AM05 predicts that K3Ta2NbO9 (space group P4/mmm) (+1% biaxial strain in the (110) plane) has a calculated smallest direct gap of 2.168 eV.

HSE06@PBE predicts that Al₃B₅N₈ (space group C2, monoclinic) has a calculated smallest direct gap of 4.354 eV.

When unstrained BaZr0.5Sn0.5O3 (alloy, Pm-3m) is measured, the band gap is 4.2 eV (UV-vis diffuse reflectance at room temperature). PBEsol predicts that Ba2ZrSnO6 (space group C2/m) (on the lattice of Pb2ZrSnO6) has a calculated smallest direct gap of 3.741 eV.

HSE06 predicts that a two-dimensional structure of GeP has a calculated smallest direct gap of 2.551 eV.

When SiO2 (P42/mnm) is measured, the optical gap is 8.75 eV (single crystal, 290 K, optical absorption threshold). PBEsol+D3 gives low quartz (SiO₂) a calculated smallest direct gap of 5.918 eV.

AM05 gives AlPO₄ (space group I4̄, tetragonal) (-1.2% uniaxial strain along [110]) a calculated smallest direct gap of 6.186 eV.

PBEsol+D3 predicts that ordered Ga₀.₆Al₀.₄P (space group R3m, rhombohedral) (on the lattice of Ga3Al2As5) has a calculated smallest direct gap of 1.246 eV.

HSEsol gives ordered SnS₀.₅Se₀.₅ (space group Pmn2₁, orthorhombic) (+1% biaxial strain in the (010) plane) a calculated smallest direct gap of 1.332 eV.

GW (G0W0 from PBE) gives cubic SrF₂ (space group Fm3̄m, cubic) (+1.6% biaxial strain in the (110) plane, other dimensions held) a calculated smallest direct gap of 10.13 eV.

SCAN predicts that ordered ZnS₀.₅Se₀.₅ (space group P3m1, trigonal) (+3% biaxial strain in the (0001) plane) has a calculated smallest direct gap of 1.783 eV.

When SrTiO3 (Pm-3m) is measured, the smallest direct gap is 3.75 eV (cubic perovskite, Γ-Γ). HSE06 predicts that cubic SrTiO₃ has a calculated smallest direct gap of 3.601 eV.

HSE06@PBE predicts that InAl₂PAs₂ (space group Imm2, orthorhombic) (-1.2% biaxial strain in the (010) plane) has a calculated smallest direct gap of 2.080 eV.